[r2SCAN+D4] AgBi3S5 (P63/mcm): volume = 21.9 Å³/atom [observed: AgBi3S5 (C2/m): volume = 24.46 Å³/atom (diffraction)]
[GGA-PBE] Ni₃YbSi₂ (P6/mmm): volume = 14.0 Å³/atom
[r²SCAN] Ni₂TlSe₂ (I4/mmm): volume = 20.2 Å³/atom [observed: volume = 20.04 Å³/atom (diffraction)]
[r2SCAN+U] Ni₃Rb₄F₁₂ (P2/m): volume = 15.9 Å³/atom
[r2SCAN+rVV10] TiAc₂SeS₄ (Pmc2₁): volume = 23.8 Å³/atom
[r²SCAN] VCs₂F₆ (I4/mmm): volume = 20.2 Å³/atom
[r2SCAN+U] V₃KO₅ (P1): volume = 12.0 Å³/atom
[r²SCAN] CaB₆O₁₀ (calcium hexaborate) (P1): volume = 7.7 Å³/atom
[PBE+D3] O₄N₃H₉S₂ (P1): volume = 10.3 Å³/atom
[r2SCAN+U] RuCrSr₂O₆ (P4/mcc): volume = 11.8 Å³/atom
[r²SCAN] Co2AlGe2 (P-3m1): volume = 13.2 Å³/atom
[r²SCAN] MgPtF6 (R-3): volume = 12.2 Å³/atom
[HSE] Ag₃F₂ (P6₃/mcm): volume = 15.3 Å³/atom
[r²SCAN] Zn₂Li₂O₃ (C2): volume = 9.9 Å³/atom
[r²SCAN] YPd2Tl (Fm-3m): volume = 19.6 Å³/atom
[r²SCAN] U₂SbN₂ (I4/mmm): volume = 18.8 Å³/atom [observed: volume = 18.67 Å³/atom (diffraction)]